Simulation summary

Calculations on Co$_{2}$Pt$_{3}$ in #166 with DFT (r2SCAN) yield a volume per atom of 14 Å3/atom.
Calculations on Cu2Si2O5 in I422 with r²SCAN+U+rVV10 yield a volume per atom of 16 Å3/atom.
Calculations on GaC$_{2}$H$_{6}$TeCl in #1 with r²SCAN+rVV10 yield a volume per atom of 14 Å3/atom.
Calculations on Nd$_{3}$As$_{4}$Se$_{3}$ in #6 with r²SCAN+rVV10 yield a volume per atom of 24 Å3/atom.
With r²SCAN+U, we obtain for nickel chromite in #96 a volume per atom of 10 Å3/atom. When NiCr2O4 (I41/amd) is measured, the volume is 10.07 Å³/atom (diffraction).
Calculations on Ga$_{2}$(CO$_{3}$)$_{3}$ in #167 with hybrid DFT (HSE06) yield a volume per atom of 11 Å3/atom.
With DFT (r2SCAN), we obtain for Co$_{5}$As$_{2}$ in #185 a volume per atom of 12 Å3/atom.
With DFT (r2SCAN), we obtain for Pd$_{4}$Sb in #2 a volume per atom of 16 Å3/atom.
Calculations on BaMgTe$_{2}$ in #62 with DFT (r2SCAN) yield a volume per atom of 37 Å3/atom.
Calculations on InAlO$_{3}$ in #62 with hybrid DFT (HSE06) yield a volume per atom of 12 Å3/atom.
Calculations on NaTi$_{3}$Ru$_{3}$AlTe in #119 with DFT (PBEsol) yield a volume per atom of 17 Å3/atom.
With r²SCAN+rVV10, we obtain for Cu$_{4}$GeS$_{2}$F$_{4}$ in #128 a volume per atom of 18 Å3/atom.